Calculated properties

1. Fe4TiMg [F-43m]: DFT (LDA) lowest optical phonon at the zone centre (negative if imaginary) 195.8 cm⁻¹
2. CuGe2As3 [Cc], at 1 GPa: hybrid DFT (HSE06) calculated band gap 0.21 eV
3. strontium hexafluorozirconate [R-3]: GAM formation energy -3.81 eV per atom
4. C14H12O8S4 [P-1]: rVV10 volume 11.0 Å³ per atom [experiment: volume = 11.43 Å³/atom (100 K, diffraction)]
5. Mn8Ge [I4/mmm]: DFT-PBEsol formation energy -0.06 eV per atom
6. CoRuCaO6 [P-31m]: PET-OMat-S (machine-learned potential) lowest optical phonon at the zone centre (negative if imaginary) 61.95 cm⁻¹
7. Fe2Pd9Bi [I4/mmm], I4/mmm order with 67% unlike pairs: DFT-PBEsol (remark: not the ground state) bulk modulus 182 GPa
8. Fe6PtPd [C2/m], P4/mmm order: MACE-MPA-0 (machine-learned potential) volume 13.0 Å³ per atom
9. NiCo2Ti3 [C2/c], -0.75% [001] uniaxial strain: MACE-MPA-0 (machine-learned potential) volume 13.5 Å³ per atom
10. ordered GeSe0.25Te0.75 [Cm], [010], [001] shear strain component = +3.6%: DFT-PBEsol energy relative to the unstrained cell 6.007 meV/atom, shear stress 2.127 GPa
11. anatase-type tin dioxide [I4_1/amd]: hybrid DFT (HSE06) calculated smallest direct gap 3.910 eV, energy relative to the Pbcn structure 48.21 meV/atom [experiment: SnO2 (rutile, P42/mnm): band gap = 3.5 eV]
12. Co4WTi5 [P4/mmm]: PET-OMat-S (machine-learned potential) bulk modulus 159 GPa
13. Ag4Ga4S6TeSe [P1]: hybrid DFT (HSE06) calculated band gap 1.93 eV
14. niobium arsenide [I4_1md], -2.25% [110] uniaxial strain: DFT (r2SCAN) mean transverse strain 0.581 %
15. WAu3 [Pmmn]: DFT (r2SCAN) volume 16.9 Å³ per atom
16. Rb2TlTb3S6 [C2/m], at 1 GPa: DFT (r2SCAN) largest spin moment on one atom 5.809 μB